GaSb was studied in PBEsol (remark: doubtful: the gap is so narrow that the bands may be crossed or inverted), where its theoretical E$_{gap}$ equals 0.1 eV. Measurements on it find a band gap of 0.7 eV (zincblende, 300 K).

Within PBE+D3(BJ), HfPtS$_2$Se$_2$ (space group P3m1) ([1$\bar{1}$00] axis strained uniaxially by +2%) is found to have a theoretical smallest valence-to-conduction band gap at the same k-point of 1.068 eV.

Within HSE06@PBE, CdSiMoO6 (space group P312) (+2.4% uniaxial strain along [1-100]) is found to have a theoretical smallest valence-to-conduction band gap at the same k-point of 3.917 eV.

Within PBE, CoNiO$_2$ (space group R$\bar{3}$m) is found to have a mean atomic volume of 9 Å3/atom.

Within r2SCAN+rVV10, SnRuAs2 (space group R3m) is found to have a DOS within ~0.2 eV of E$_F$ of 0.566 states/eV per atom and a mean Fermi speed of 4.957 10⁵ m/s.

Within PET-MAD-S 1.6 (machine-learned potential), GaSbSe$_3$ (space group R3m) (under 8 GPa) is found to have a mean atomic volume of 21 Å3/atom.

SbAl5PAs5 (space group Cm) was studied in PBEsol, where its E$_{form}$ equals -0.3 eV per atom.

Within PBE0, Sc2S2Se (space group I-4m2) (at 6 GPa) is found to have a theoretical E$_{gap}$ of 1.8 eV.

Ba$_3$WO$_6$ (space group R$\bar{3}$) was studied in PBE0@PBE, where its theoretical smallest valence-to-conduction band gap at the same k-point equals 5.457 eV.

ordered GeS$_{0.5}$Se$_{1.5}$ (space group C2) (-1% (100) biaxial strain) was studied in HSE06@PBE, where its theoretical smallest valence-to-conduction band gap at the same k-point equals 2.683 eV.

ErNi2Si2 (space group I4/mmm) (+1.5% biaxial strain in the (100) plane) was studied in PBEsol, where its magnetic moment per atom equals 0.5 Bohr magnetons per atom.

Within PBE+U, CuCrO$_2$ (space group C2/m) is found to have a maximum site-projected spin moment of 2.409 μB. In experiments on CuCrO2 (R-3m), the ordered moment is 2.8 μB (single crystal, for Cr, 5 K, neutron diffraction).

Hf2ZrTiN4 (space group Pmm2) was studied in PET-MAD-S 1.6 (machine-learned potential) (remark: without LO-TO splitting), where its highest-frequency Γ mode without LO–TO splitting equals 574 cm⁻¹.

rock-salt CsCl (-2% (001) biaxial strain) was studied in PBEsol, where its mean atomic volume equals 40 Å3/atom. When unstrained CsCl (Fm-3m) is measured, the volume is 43.24 Å³/atom (diffraction).

ordered Cd$_{0.5}$Hg$_{0.5}$Se (space group P3m1) (-3% (11$\bar{2}$0) biaxial strain) was studied in PBEsol, where its cell length a equals 4.274 angstrom, its unit-cell parameter c equals 6.850 angstrom, its mass density equals 6.993 g/cc, its mean nearest-neighbour distance equals 2.620 angstrom, its minimum first-shell distance around Se equals 2.614 angstrom and its longest Se–neighbour distance in the first coordination sphere equals 2.650 angstrom.

A sheet of In4TeSeS2 was studied in PBEsol, where its theoretical E$_{gap}$ equals 1.4 eV.

Within PBEsol, AuSbO$_2$ (space group P3m1) (remark: doubtful) is found to have an average electron effective mass of 0.88 m0.

monoclinic AlBiFe2O6 (space group C2/m) was studied in r²SCAN (remark: not the ground state; doubtful: it includes the strain energy of another functional's geometry), where its E$_{form}$ equals -1.4 eV per atom.

Al$_3$As$_2$Sb (space group I$\bar{4}$m2) was studied in PBEsol, where its hole effective mass m$_h$* harmonically averaged over directions equals 0.204 m0, its G$_{VRH}$ equals 34.94 GPa, its isotropic Young's modulus in the Voigt–Reuss–Hill (VRH) scheme equals 88.88 GPa, its C11 equals 119.1 GPa and its C12 equals 27.54 GPa.

Within LDA, ordered Ge$_{0.5}$Si$_{0.5}$O$_2$ (space group P2$_1$2$_1$2) is found to have a theoretical E$_{gap}$ of 2.7 eV.

Within PBE, Ga2AlAs3 (space group Imm2) (+0.8% uniaxial strain along [010]) (remark: doubtful) is found to have a one-third of the trace of the high-frequency dielectric tensor of 13.54 and a long-wavelength refractive index n$_∞$ averaged over polarisation directions of 3.680.

Within GFN1-xTB (tight binding), ZrV$_5$CN$_5$ (space group P3m1) (+2% (0001) biaxial strain) (remark: doubtful: it relaxed to a cell whose proportions differ from the given one's by over 8%) is found to have a total energy per atom referenced to zero strain of -121.1 meV/atom and a mean in-plane stress σ$_∥$ (positive = tensile) of -6.835 GPa.

In$_3$Ga$_2$Al$_3$N$_8$ (space group Pm) was studied in PBEsol, where its hole effective mass m$_h$* harmonically averaged over directions equals 0.449 m0.

Within PBEsol, Mg$_5$ZnO$_6$ (space group P31m) (+1% (10$\bar{1}$0) biaxial strain) is found to have a hole effective mass m$_h$* harmonically averaged over directions of 1.194 m0, a total energy per atom referenced to zero strain of 1.147 meV/atom and a mean in-plane stress σ$_∥$ (positive = tensile) of 1.686 GPa.